DFT results

BiCuSeO (P4/nmm, No. 129), (110) plane strained biaxially by -3% by PBEsol → cell length a 3.898 Å, c 8.621 Å, crystallographic density Dx 9.335 g/cc, mean nearest-neighbour distance 2.389 Å, min. Se–1NN distance 2.463 Å, d_max from Se to its first coordination shell 2.463 Å; vs experiment: unstrained BiCuSeO (P4/nmm): density = 8.9 g/cm³ (298 K, theoretical density from cell); unstrained BiCuSeO (ZrCuSiAs type, P4/nmm): a = 3.927, c = 8.929 Å
Ga2PAs (R3m), on the lattice of In2PAs by PBE (remark: without LO-TO splitting) → highest Γ-point phonon frequency 254 cm⁻¹
Ga2Al3As5 (R3m) by optB88-vdW (remark: without LO-TO splitting) → highest Γ-point phonon frequency 373 cm⁻¹
HfV3Si4 (Pmm2, No. 25) by PBE → crystallographic density Dx 6.374 g/cc, mean nearest-neighbour distance 2.554 Å, cell length a 3.164 Å, b-axis lattice constant 7.865 Å, c 4.645 Å, average distance from the V site to its 12 nearest neighbors 2.749 Å
WHfO4 (Cmmm, No. 65) by r2SCAN → DOS within ~0.2 eV of EF 0.765 states/eV per atom
D03-ordered triiron aluminide, same cell size and shape as Fe3Ga by PBE → lowest zone-center optical phonon frequency (negative if imaginary) 197.5 cm⁻¹
Ga3Al3As5Sb (P3m1, No. 156), (10-10) plane strained biaxially by +3% by SevenNet-l3i5 (machine-learned potential) → atomic volume 25.7 Å^3/atom
wurtzite mercury(II) telluride, (11-20) plane strained biaxially by -1.5% by Stillinger-Weber (force field) (remark: without LO-TO splitting) → highest Γ-point phonon frequency 173 cm⁻¹; vs experiment: HgTe (zinc blende, F-43m): highest zone-centre phonon = 116 cm⁻¹ (film, 1.5 K, resonant Raman scattering)
LiAg7 (Fm-3m, No. 225) by PBEsol → lowest zone-center optical phonon frequency (negative if imaginary) 66.46 cm⁻¹
SiC3 (P-6m2, No. 187) by PBE+D3(BJ) → cell length a 2.835 Å, c 7.090 Å, crystallographic density Dx 2.157 g/cc, mean nearest-neighbour distance 1.637 Å
ordered Zr0.25Hf0.25Ti0.5O2 (P-1, No. 2) by PBE → directionally averaged hole effective mass (harmonic mean) 2.846 m_e
RhCuAl2 (P4/mmm, No. 123) by PBEsol → formation energy -0.64 eV atom⁻¹
ordered Sb2S0.5Se0.5Te2 (C2/m, No. 12) by SevenNet-l3i5 (machine-learned potential) (remark: doubtful: it includes the strain energy of another functional's geometry) → formation energy -0.17 eV atom⁻¹
ditantalum pentoxide (Pmmn, No. 59), (001) plane strained biaxially by +1.5% by PET-MAD-S 1.6 (machine-learned potential) → strain energy per atom 9.029 meV atom⁻¹, average of the two in-plane principal stresses (tension taken as positive) 7.056 GPa
ordered Cd0.25Zn0.75O (P3m1, No. 156), (0001) plane strained biaxially by -0.75% by PBEsol → εzz (z normal to the (0001) plane) 0.693 %
MoReS4 (P-6m2, No. 187) by MACE-MPA-0 (machine-learned potential) (remark: doubtful: it includes the strain energy of another functional's geometry) → formation energy -0.59 eV atom⁻¹